Computed values

Experimentally, unstrained Mg2SiO4 (Pnma) has an optical gap of 8.4 eV (optical absorption and reflectivity). HSE06@PBE predicts that γ-magnesium orthosilicate (uniaxial strain ∥ [110]: -1.6%) has a calculated minimum direct energy gap of 7.004 eV.
Experiment gives Al2O3 (R-3c) a band gap of 8.8 eV. DFT-PBE predicts that θ-Al2O3 (C2/m) has a calculated minimum direct energy gap of 4.777 eV.
WC predicts that rhombohedral Li₂MoO₆Zr (R3) (under an applied pressure of 7.5 GPa) has a calculated minimum direct energy gap of 2.770 eV.
GW (G₀W₀@PBE) gives tetragonal KMgSb (P4/nmm) a calculated minimum direct energy gap of 1.985 eV.
When GeO2 (rutile, P42/mnm) is measured, the band gap is 4.68 eV. HSEsol gives ideal β-cristobalite germanium dioxide a calculated minimum direct energy gap of 4.894 eV.
HSE06@PBE gives trigonal Al₂BN₃ (P3m1) (under an applied pressure of 9 GPa) a calculated minimum direct energy gap of 5.457 eV.
DFT-PBE gives Sn4GeSTe4 (R3m) a calculated minimum direct energy gap of 0.353 eV.
GW (G₀W₀@PBE) gives orthorhombic BiKO₆Sn₂ (Amm2) (under an applied pressure of 8 GPa) a calculated minimum direct energy gap of 4.490 eV.
In experiments on Si3N4 (cubic spinel, Fd-3m) at ambient pressure, the band gap is 4.8 eV (powder, soft X-ray absorption and emission spectroscopy). PBE0@PBE gives willemite-II Si3N4 (I-43d) (at 4 GPa) a calculated minimum direct energy gap of 6.491 eV.
As measured, unstrained BaTiO3 (tetragonal, P4mm) has a smallest direct gap of 3.13 eV (single crystal, 298 K, from k^2 extrapolation, optical absorption edge). DFT-PBE gives tetragonal barium titanate (under biaxial strain of -1% in the (001) plane) a calculated minimum direct energy gap of 2.465 eV.
HSE06@PBE gives orthorhombic AlB₃N₄ (Pmm2) a calculated minimum direct energy gap of 4.261 eV.
GW (G₀W₀@PBE) gives trigonal C₂SiSn (P3m1) (under biaxial strain of -0.75% in the (0001) plane) a calculated minimum direct energy gap of 3.072 eV.